Simulation summary

We ran DFT (r2SCAN) on trigonal Ba2Sr in P-3m1 and found that its volume per atom is 62.9 Å3/atom.
We ran DFT (r2SCAN) on Sr3Au3Zn2 in Cmcm and found that its volume per atom is 25.3 Å3/atom.
We ran r2SCAN+rVV10 on orthorhombic Cs2Se2 in Pbam and found that its volume per atom is 37.0 Å3/atom.
When orthorhombic K2AgCuBr5 in Cmc21 is calculated with r2SCAN+U+rVV10, the volume per atom is 28.4 Å3/atom.
We ran DFT (r2SCAN) on hexagonal Ti2AgC in P63/mmc and found that its volume per atom is 14.1 Å3/atom.
When MnPaO5 in C2/c is calculated with DFT (r2SCAN), the volume per atom is 12.7 Å3/atom.
When orthorhombic Ag3TaF8 in C222 is calculated with r2SCAN+rVV10, the volume per atom is 16.6 Å3/atom.
We ran DFT (r2SCAN) on Zr2CrSi2 in P4/mbm and found that its volume per atom is 17.1 Å3/atom.
When tetragonal Sc5Pd2Pt in I4/mcm is calculated with DFT (r2SCAN), the volume per atom is 20.0 Å3/atom.
When orthorhombic La5IrIn2 in Pbam is calculated with DFT (r2SCAN), the volume per atom is 32.4 Å3/atom.
We ran DFT (r2SCAN) on monoclinic Sc6AsSe3S2 in C2/m and found that its volume per atom is 19.5 Å3/atom.
We ran DFT (r2SCAN) on trigonal Sr3Ni2Zn2P4 in P-3m1 and found that its volume per atom is 20.1 Å3/atom.
We ran DFT (r2SCAN) on trigonal ScPaTiO6 in P-31c and found that its volume per atom is 12.4 Å3/atom.
When orthorhombic Cs3TlTe4 in Immm is calculated with r2SCAN+rVV10, the volume per atom is 50.1 Å3/atom.
When hexagonal SrFe2In9 in P6/mmm is calculated with DFT (r2SCAN), the volume per atom is 24.0 Å3/atom.
We ran r2SCAN+rVV10 on monoclinic C24H14 in P21/c and found that its volume per atom is 9.1 Å3/atom. In experiments on it, the volume is 9.60 Å³/atom (296 K, diffraction).
When orthorhombic VIrPt2 in Ama2 is calculated with DFT (r2SCAN), the volume per atom is 14.4 Å3/atom.
We ran DFT (r2SCAN) on trigonal ScCo2ZnGe2 in P-3m1 and found that its volume per atom is 14.4 Å3/atom.
When tetragonal La5Ru2Bi in I4/mcm is calculated with DFT (r2SCAN), the volume per atom is 30.3 Å3/atom.
We ran DFT (r2SCAN) on orthorhombic BaNi2P2 in Fddd and found that its volume per atom is 18.1 Å3/atom.
When TiVP in Pnma is calculated with DFT (r2SCAN), the volume per atom is 13.4 Å3/atom.
We ran DFT (r2SCAN) on Ba2UO2(PO4)2 in C2/m and found that its volume per atom is 15.7 Å3/atom. When it is measured, the volume is 15.35 Å³/atom (293 K, diffraction).
We ran DFT (r2SCAN) on triclinic Y3(BO3)S3 in P-1 and found that its volume per atom is 16.4 Å3/atom.
When hexagonal caesium nickel fluoride is calculated with r2SCAN+U, the volume per atom is 17.6 Å3/atom. Experiment gives it a volume of 17.60 Å³/atom (diffraction).